Computed values

Task: estimate the DFT (PBEsol) result for Pt2ZnSn (space group F-43m, no. 216) (under an applied pressure of 8 GPa) (remark: without LO-TO splitting).
Answer: highest Γ-point phonon frequency 178 cm^-1

Q: What does LDA+SOC give for AlB2-type HfB2?
A: The N(E) within ~0.2 eV of E_F is 0.102 states/eV per atom.

Q: What does DFT (PBEsol) give for In2Al4PAs5 (space group Cm, no. 8)?
A: The average nearest-neighbor distance at the 4-coordinate In site is 2.589 Å.

Task: estimate the PBE+D3 result for ordered In0.5Ga0.5Se0.25Te0.75 (space group Pmm2, no. 25) (under an applied pressure of 3 GPa).
Answer: N(E) within ~0.2 eV of E_F 0.383 states/eV per atom

Q: What does SevenNet-0 (machine-learned potential) give for PdNi3SiGe3 (space group Pm, no. 6) (remark: without LO-TO splitting)?
A: The highest Γ-point phonon frequency is 350 cm^-1.

Task: estimate the r2SCAN+D3(BJ) result for ordered GaTe0.75Se0.25 (space group P3m1, no. 156) (uniaxially strained by +3% along [0001]).
Answer: CBM effective mass 0.17 m0

Task: estimate the PET-OMAD-S (machine-learned potential) result for InYAl2N4 (space group P-42m) (+0.5% biaxial strain in the (110) plane).
Answer: average volume per atom 13.4 Å^3/atom

Task: estimate the SevenNet-l3i5 (machine-learned potential) result for NiPdGe (space group P-62m, no. 189).
Answer: formation energy -0.43 eV/atom

Task: estimate the PET-OMat-S (machine-learned potential) result for BiSbO4 (space group I4_1/a, no. 88) (under an applied pressure of 7.5 GPa).
Answer: average volume per atom 13.2 Å^3/atom
In experiments on BiSbO4 (C2/c) at ambient pressure, the volume is 12.86 Å³/atom (293 K, diffraction).

Q: What does DFT (r2SCAN) give for AgO (space group P4_2/mmc, no. 131) ((001) in-plane biaxial strain of +1.6%)?
A: The lowest optical-branch frequency at the BZ center (negative for an imaginary mode) is 118.5 cm^-1.

Q: What does PET-OMAD-S (machine-learned potential) give for Cd3B2Si3C2 (space group P-6m2, no. 187)?
A: The c11 is 202.7 GPa, the c12 is 113.6 GPa, the c13 is 62.89 GPa, the c33 is 139.2 GPa and the c44 is -9.82 GPa.

Q: What does PET-OMat-S (machine-learned potential) give for YNb (space group Cm, no. 8)?
A: The average volume per atom is 24.6 Å^3/atom.

Q: What does SCAN give for Sn2Sb2Se5 (space group Cm, no. 8) (remark: doubtful: it includes the strain energy of another functional's geometry)?
A: The formation energy is -0.27 eV/atom.
Measurements on Sn2Sb2Se5 (phase not stated) find a formation enthalpy of -338.6 kJ/mol (298 K, EMF).

Q: What does HSE06@PBE give for LiOH (space group P4/nmm, no. 129) ((001) in-plane biaxial strain of -1%)?
A: The computed E_g (direct) is 6.199 eV.

Q: What does WC give for Hf3CN2 (space group P-3m1, no. 164) ((0001) in-plane biaxial strain of +1.6%)?
A: The computed band-gap energy is 0.00 eV.

Task: estimate the DFT (PBEsol) result for In2GaPAs2 (space group P3m1, no. 156) (uniaxially strained by +2% along [0001]).
Answer: lowest optical-branch frequency at the BZ center (negative for an imaginary mode) 45.88 cm^-1